Calculated properties

| formula | symmetry | method | V/N [Å³ per atom] | experiment |
|---|---|---|---|---|
| monoclinic Sn8Se7S | Cm | rev-vdW-DF2 | 27 | - |
| HfTiNbN3 | C2 | PET-OMAD-S (machine-learned potential) | 10 | - |
| tetragonal HfGeSi4N8 | I-4 | GGA-PBE | 11 | - |
| orthorhombic tridymite (SiO2) | C222_1 | Vashishta (force field) | 14 | volume = 15.08 Å³/atom (diffraction) |
| rock-salt BaO | - | SevenNet-0 (machine-learned potential) | 22 | - |
| orthorhombic W2MoSi6 (tungsten molybdenum silicide) | Fmmm | SevenNet-0 (machine-learned potential) | 14 | - |
| Ru2N | R-3m | GGA-PBEsol | 11 | - |
| trigonal Al2InGa3Sb6 (aluminum indium gallium antimonide) | P31m | GGA-PBEsol | 30 | - |
| trigonal HfTh3Pd12 intermetallic | P-3m1 | MACE-MPA-0 (machine-learned potential) | 18 | - |
| orthorhombic TiNbSi4 (titanium niobium silicide) | Amm2 | SevenNet-0 (machine-learned potential) | 15 | - |
| zinc-blende AlP | F-43m | DFT-LDA | 20 | - |
| monoclinic Mg4Pb2I11Br | Pm | PBE+D3(BJ) | 35 | - |
| monoclinic Ge3SiO8 | C2/m | r2SCAN+D3(BJ) | 9 | - |
| tetragonal MoFePt2 intermetallic | P4/mmm | GGA-PBEsol | 14 | - |
| orthorhombic Hf3Zr2N5 (hafnium zirconium nitride) | Immm | PET-OMAD-S (machine-learned potential) | 12 | - |
| GeSiO4 | Pmn21 | GGA-PBEsol | 9 | - |